Computed values

compound	symmetry	case	functional	remark	result	measured
ZnCdO2	P-4m2	-	r2SCAN	doubtful: it includes the strain energy of another functional's geometry	energy of mixing from CdO and ZnO in the F-43m structure 23.55 meV/atom	-
tetragonal Si3C	P-4m2	substitutional P on the Si site (P_Si) (next to 4 Si), 3.33% P doping, +1.2% biaxial strain in the (001) plane	GFN1-xTB (tight binding)	-	density of states within about 0.4 eV of the Fermi level 0.112 states/eV per atom	-
trigonal Rb2LiFeF6	P-3m1	(11-20) facet, 12.1 Å thick film	PBE	-	surface energy 0.22 J/m²	-
hexagonal TiPdGe	P-62m	(10-10) facet, 18.9 Å thick film	optB88-vdW	-	density of states within about 0.2 eV of the Fermi level 0.523 states/eV per atom	-
wurtzite CdSe	P63mc	(11-20) surface, 8.6 Å film	PBEsol	-	ionization potential 5.83 eV	CdSe (P63mc): ionisation energy = 6.62 eV (photoemission)
ScTeCl	-	substitutional Si on the Sc site (Si_Sc) in a sheet, with 25% silicon and +1% equibiaxial strain in the sheet plane	RPBE	doubtful: the moment doesn't fit the electron count, so bands are partly filled on this k-mesh	net spin moment of the cell 0.875 μB; largest spin moment on one atom 0.200 μB	-
trigonal Ga3AlP2As2	P3m1	neutral missing Ga atom (v_Ga) (site 3 of 3), simulation box of 32 atoms	PBE+D3	doubtful: the moment doesn't fit the electron count, so bands are partly filled on this k-mesh	net spin moment of the cell 0.648 μB; largest spin moment on one atom 0.145 μB	-
PbSO3	P21/m	(010) surface, 10.6 Å film	HSE06@PBE	-	ionization potential 6.92 eV	-
infinite-layer CaCuO2	-	neutral Ca on the Cu site (Ca_Cu), 32-atom supercell, elemental reference states	AM05	doubtful: it includes the strain energy of another functional's geometry	defect formation energy -3.33 eV	-
Ge7Si3	R3m	neutral Si vacancy (site 3 of 3), 30-atom cell	PBE	-	mean outward shift of the defect site's first shell of neighbours -0.279 Å; largest shift of a host atom 0.497 Å	-
trigonal Mo2S3Se	P3m1	-	HSE06	-	calculated widest gap near the Fermi level 1.230 eV; calculated gap between filled and empty levels 1.230 eV	Mo2S3Se (alloy, P63/mmc): optical gap = 1.79 eV (1 layer, photoluminescence)
orthorhombic SnGeSi2O8	Imm2	-	r2SCAN	doubtful: the cell and its end members may not have kept one structure	energy of mixing from SnSiO4 and GeSiO4 in the I41md structure 24.73 meV/atom	-
trigonal GaAlAs2	P3m1	(11-20) facet, 10.0 Å thick film	PBE	doubtful: it includes the strain energy of another functional's geometry	surface energy 0.56 J/m²	-
monoclinic GaAlSe3	Cm	-	PBEsol	-	lowest optical phonon at the zone centre (negative if imaginary) 47.78 cm⁻¹	-
NiZnSn2	P-3m1	(10-10) surface, 7.3 Å film	PBE	-	work function 4.22 eV	-
triclinic lead(II) oxalate (PbC2O4)	P-1	-	rev-vdW-DF2	-	lattice constant a 5.536 Å; lattice constant b 5.669 Å; lattice constant c 6.841 Å; density 5.319 g/cm³; mean distance to the nearest neighbour 1.440 Å; mean spacing of the layers 4.174 Å	-
4H-SiC	P63mc	(10-10) surface, 10.7 Å film, hydrogen-capped	vdW-DF-cx	-	calculated smallest direct gap 2.530 eV	bulk SiC (3C, F-43m): smallest direct gap = 6.0 eV (298 K)
orthorhombic AuSn4	Ccce	-	PBE+D3	doubtful: it includes the strain energy of another functional's geometry	energy of formation -0.06 eV per atom	AuSn4 (η, Aea2): formation enthalpy = -38.7 kJ/mol (273 K)
cubic Mn3Ge	Pm-3m	(111) facet, 8.3 Å thick film	PBE	-	density of states within about 0.2 eV of the Fermi level 1.132 states/eV per atom; spin polarisation near the Fermi level -3.23 %; largest spin moment on one atom 2.412 μB	-
monoclinic Hf2TiSiO8	Pm	-	PBEsol	doubtful: the cell and its end members may not have kept one structure	energy of mixing from HfTiO4 and HfSiO4 in the P21/m structure 49.78 meV/atom	-
hexagonal InAlO3	P63/mmc	neutral Al on the In site (Al_In), 30-atom supercell, elemental reference states	PBEsol	-	defect formation energy -3.20 eV	-
Sn3SiGe4	P-43m	-	MACE-MPA-0 (machine-learned potential)	-	energy of formation 0.06 eV per atom	-
CaH2O2	P-3m1	sheet, 3 layers	LDA	-	ionization potential 5.07 eV	-
B19 WIr	-	(100) facet, 11.1 Å thick film	LDA	doubtful: it includes the strain energy of another functional's geometry	surface energy 3.49 J/m²	-
orthorhombic Ir2NbVO8	Pmmm	substitutional F on the O site (F_O) (next to 1 Ir and 2 Nb), substitution level 1/16	LDA	doubtful: it includes the strain energy of another functional's geometry	substitution energy 0.46 eV	-
monoclinic La2In9Ga3	Cm	-	LDA	doubtful: it includes the strain energy of another functional's geometry	energy of mixing from LaIn6 and LaGa6 in the P4/nbm structure 6.079 meV/atom	-
InTe	I4/mcm	Se substituting for Te, under +1% of biaxial strain in the (001) plane, 1 in 16	PBEsol	-	substitution energy -0.23 eV	-
wurtzite zinc monoxide	P63mc	-	LDA	-	energy of formation -1.74 eV per atom	formation enthalpy = -83.17 kcal/mol (powder, 298 K, inactive, BET 0.5 m2/g)
trigonal B3N2P	P3m1	substitutional Ge on the P site (Ge_P), substitution level 1/4	r²SCAN+rVV10	doubtful: it includes the strain energy of another functional's geometry	substitution energy 2.34 eV	-
MoAlB MAB phase	Cmcm	(001) surface, 6.2 Å film	vdW-DF	-	work function 4.20 eV	-
monoclinic KNa4Cl5	C2/m	substitutional Li on the Na site (Li_Na) (site 1 of 2), substitution level 1/12	PBE+D3	doubtful: it includes the strain energy of another functional's geometry	substitution energy 0.20 eV	-
orthorhombic nickel monogermanide	-	(100) facet, 5.3 Å thick film	PBEsol	-	mean distance to the nearest neighbour 2.327 Å; distance between the film's outermost nuclei 4.723 Å; shortest distance between two atoms 2.294 Å	-